{"formula": "SrMgZn3", "sg": "P42/mmc", "xc": "r2SCAN", "cell volume per atom [Å3/atom]": 22}
{"formula": "TlPbCo₂Cl₈", "sg": "#148", "xc": "r2SCAN+U+rVV10", "cell volume per atom [Å3/atom]": 26}
{"formula": "EuPdSn", "sg": "Pnma", "xc": "r2SCAN", "cell volume per atom [Å3/atom]": 24}
{"formula": "NaMgNiIO₆", "sg": "#149", "xc": "r2SCAN", "cell volume per atom [Å3/atom]": 12}
{"formula": "ScMgRh₂", "sg": "#225", "xc": "r2SCAN", "cell volume per atom [Å3/atom]": 16}
{"formula": "Y₂Ge₅", "sg": "#59", "xc": "r2SCAN", "cell volume per atom [Å3/atom]": 21}
{"formula": "Sc₂Pd₂Sn", "sg": "#166", "xc": "r2SCAN", "cell volume per atom [Å3/atom]": 18}
{"formula": "LiTl2RuCl6", "sg": "P-3m1", "xc": "r2SCAN+rVV10", "cell volume per atom [Å3/atom]": 24}
{"formula": "SrEuCdO₂Cl₂", "sg": "#8", "xc": "r2SCAN", "cell volume per atom [Å3/atom]": 21}
{"formula": "MgMn₃CrO₈", "sg": "#12", "xc": "r2SCAN+U", "cell volume per atom [Å3/atom]": 11}
{"formula": "Hf₃CoTe", "sg": "#11", "xc": "r2SCAN", "cell volume per atom [Å3/atom]": 20}
{"formula": "TlCuUSe₄", "sg": "#11", "xc": "r2SCAN+rVV10", "cell volume per atom [Å3/atom]": 25}
{"formula": "TaAl12", "sg": "Im-3", "xc": "r2SCAN", "cell volume per atom [Å3/atom]": 17}
{"formula": "Bi₃GaSb₂O₁₁", "sg": "#7", "xc": "r2SCAN", "cell volume per atom [Å3/atom]": 13}
{"formula": "Mg3Pt4Cu", "sg": "P4/mmm", "xc": "r2SCAN", "cell volume per atom [Å3/atom]": 15}
{"formula": "Bi₂GeO₅", "sg": "#8", "xc": "r2SCAN", "cell volume per atom [Å3/atom]": 16, "experiment": "Bi2GeO5 (Cmc21): volume = 14.46 Å³/atom (diffraction)"}
{"formula": "BaAgI₃", "sg": "#12", "xc": "r2SCAN+rVV10", "cell volume per atom [Å3/atom]": 40}
{"formula": "HoV₆Sn₆", "sg": "#191", "xc": "r2SCAN", "cell volume per atom [Å3/atom]": 18}
{"formula": "K5CoO2Se", "sg": "P4/mmm", "xc": "r2SCAN+rVV10", "cell volume per atom [Å3/atom]": 27}
{"formula": "TlHgInCl₄", "sg": "#12", "xc": "r2SCAN+rVV10", "cell volume per atom [Å3/atom]": 37}
{"formula": "Na₂Mg₂(C₂O₄)₃·2H₂O", "sg": "#14", "xc": "r2SCAN+rVV10", "cell volume per atom [Å3/atom]": 11, "experiment": "volume = 11.31 Å³/atom (290 K, diffraction)"}
{"formula": "La₈NiRh₅", "sg": "#82", "xc": "r2SCAN", "cell volume per atom [Å3/atom]": 26}
{"formula": "Ac₃UO₆Cl₃", "sg": "#176", "xc": "r2SCAN", "cell volume per atom [Å3/atom]": 18}
{"formula": "La2BiSbTe2", "sg": "P-4m2", "xc": "r2SCAN+rVV10", "cell volume per atom [Å3/atom]": 32}
{"formula": "Rb₂MoBrCl₆", "sg": "#1", "xc": "r2SCAN+U+rVV10", "cell volume per atom [Å3/atom]": 31}
{"formula": "NbRhB₃", "sg": "#63", "xc": "r2SCAN", "cell volume per atom [Å3/atom]": 9}
{"formula": "RbPtUSe₃", "sg": "#63", "xc": "r2SCAN+rVV10", "cell volume per atom [Å3/atom]": 27}
{"formula": "Ca₃BiRu₄O₁₄", "sg": "#166", "xc": "r2SCAN", "cell volume per atom [Å3/atom]": 12}
{"formula": "Ti₆Ir₅Cu", "sg": "#71", "xc": "r2SCAN", "cell volume per atom [Å3/atom]": 15}
{"formula": "simple cubic Sn", "xc": "r2SCAN", "cell volume per atom [Å3/atom]": 29, "experiment": "Sn (I41/amd): volume = 27.05 Å³/atom (diffraction)"}
{"formula": "KAgFeCl₅", "sg": "#15", "xc": "r2SCAN+U+rVV10", "cell volume per atom [Å3/atom]": 27}
{"formula": "SrNiGe", "sg": "#198", "xc": "r2SCAN", "cell volume per atom [Å3/atom]": 22, "experiment": "SrNiGe (Pnma): volume = 22.71 Å³/atom (293 K, diffraction)"}